Computed values

| Formula | Space group | System | experimental value | Method | Remark | Result |
|---|---|---|---|---|---|---|
| monoclinic CoGe | C2/m | +4.5% biaxial strain in the (001) plane | - | DFT-PBE | - | density of states within about 0.2 eV of the Fermi energy 0.777 states/eV per atom; elastic strain energy 44.22 meV per atom; mean in-plane normal stress in the tension-positive convention 10.79 GPa |
| Ru2PtNi intermetallic | P2/m, No. 10 | at 3 gigapascals | - | rev-vdW-DF2 | - | density of states within about 0.2 eV of the Fermi energy 1.515 states/eV per atom; average Fermi velocity 3.080 10⁵ m/s |
| Pt3IrAl4 intermetallic | R3, No. 146 | - | - | DFT-PBEsol | - | density of states within about 0.2 eV of the Fermi energy 0.452 states/eV per atom |
| FeSi (iron monosilicide) | P6_3/mmc, No. 194 | B4-type starting model | - | DFT (LDA) | - | density of states within about 0.2 eV of the Fermi energy 0.741 states/eV per atom; average Fermi velocity 2.088 10⁵ m/s; largest local spin magnetic moment μ_spin 0.000 μ_B |
| strontium chromium cobalt oxide Sr2CrCoO6 | P4/mmm, No. 123 | - | - | DFT-PBEsol | - | density of states within about 0.2 eV of the Fermi energy 0.592 states/eV per atom; spin polarization around the Fermi energy 15.77 %; largest local spin magnetic moment μ_spin 1.874 μ_B |
| hcp Sc | P63/mmc | - | - | DFT-PBE | doubtful | density of states within about 0.2 eV of the Fermi energy 2.012 states/eV per atom; average Fermi velocity 2.271 10⁵ m/s |
| CoPt | Pm-3m | - | CoPt (P4/mmm): ordered moment = 1.7 μB (for Co, on a powder) | WC | - | density of states within about 0.2 eV of the Fermi energy 1.678 states/eV per atom; average Fermi velocity 2.358 10⁵ m/s; spin polarization around the Fermi energy -81.61 %; largest local spin magnetic moment μ_spin 1.871 μ_B |
| NbWS2Te2 | P3m1, No. 156 | +3% uniaxial deformation along [11-20] | - | DFT-r2SCAN | - | density of states within about 0.2 eV of the Fermi energy 0.608 states/eV per atom |
| titanium aluminum oxide TiAl3O6 | R3, No. 146 | - | - | DFT-PBEsol | - | density of states within about 0.2 eV of the Fermi energy 0.474 states/eV per atom; spin polarization around the Fermi energy 100 %; largest local spin magnetic moment μ_spin 0.664 μ_B |
| HfNbN2 | P4/mmm | - | - | DFT-PBE | - | density of states within about 0.2 eV of the Fermi energy 0.453 states/eV per atom; G_H 145.8 GPa; aggregate Young's modulus Y (VRH) 373.9 GPa; C11 473.9 GPa; C12 262.7 GPa; C13 127.3 GPa |
| Ge2PdNiSi4 | Pm | on the lattice of Pt2PdNiSi4 | - | DFT-PBE | - | density of states within about 0.2 eV of the Fermi energy 0.436 states/eV per atom |
| lithium fluoride Li2F3 | R-3c, No. 167 | - | - | DFT-PBEsol | - | density of states within about 0.2 eV of the Fermi energy 1.258 states/eV per atom |
| NbCoCu intermetallic | Imma, No. 74 | (001) biaxial strain, ε = +1.6% | - | DFT-PBEsol | - | density of states within about 0.2 eV of the Fermi energy 1.289 states/eV per atom; spin polarization around the Fermi energy 5.51 %; largest local spin magnetic moment μ_spin 0.256 μ_B; elastic strain energy 5.976 meV per atom; mean in-plane normal stress in the tension-positive convention 4.581 GPa |
| NbTiV2Si4 | Pmmm | -2% biaxial strain in the (010) plane | - | DFT-PBE | - | density of states within about 0.2 eV of the Fermi energy 0.595 states/eV per atom |
| zirconium tungsten hafnium silicide Zr2WHfSi4 | Pm, No. 6 | - | - | DFT-PBEsol | - | density of states within about 0.2 eV of the Fermi energy 0.489 states/eV per atom |
| Mo2Fe intermetallic | Fmmm, No. 69 | - | - | DFT-PBE | doubtful | density of states within about 0.2 eV of the Fermi energy 0.699 states/eV per atom; average Fermi velocity 5.214 10⁵ m/s |
| IrAgGa6 intermetallic | P-6m2, No. 187 | at 6 gigapascals | - | DFT-PBEsol | - | density of states within about 0.2 eV of the Fermi energy 0.382 states/eV per atom |
| iron platinum antimonide FePtSb | P-62m, No. 189 | - | - | DFT-PBE | doubtful | density of states within about 0.2 eV of the Fermi energy 1.206 states/eV per atom |
| cubic perovskite BaCrO3 | Pm-3m | - | - | SCAN | not the ground state | density of states within about 0.2 eV of the Fermi energy 0.706 states/eV per atom; spin polarization around the Fermi energy 100 %; largest local spin magnetic moment μ_spin 2.111 μ_B |
| CoMg2 | P-3m1 | - | - | DFT-PBEsol | - | density of states within about 0.2 eV of the Fermi energy 0.810 states/eV per atom; average Fermi velocity 3.157 10⁵ m/s; spin polarization around the Fermi energy -52.38 %; largest local spin magnetic moment μ_spin 1.337 μ_B |
| PbSi4C3Ge2 | R3m, No. 160 | at 4 gigapascals | - | GFN1-xTB (tight binding) | - | density of states within about 0.2 eV of the Fermi energy 0.159 states/eV per atom |
| tantalum niobium selenide TaNbSe5 | Amm2, No. 38 | - | - | DFT (LDA) | - | density of states within about 0.2 eV of the Fermi energy 0.618 states/eV per atom |
| EuMg2Bi2 intermetallic | P-3m1, No. 164 | (0001) biaxial strain, ε = +0.8% | - | DFT-PBEsol | - | density of states within about 0.2 eV of the Fermi energy 0.912 states/eV per atom; spin polarization around the Fermi energy 98.12 %; largest local spin magnetic moment μ_spin 6.635 μ_B; elastic strain energy 0.802 meV per atom; mean in-plane normal stress in the tension-positive convention 0.624 GPa |
| CaGa2Al2 intermetallic | Imm2, No. 44 | in the SrGa2Al2 lattice | - | DFT-PBEsol | - | density of states within about 0.2 eV of the Fermi energy 0.252 states/eV per atom |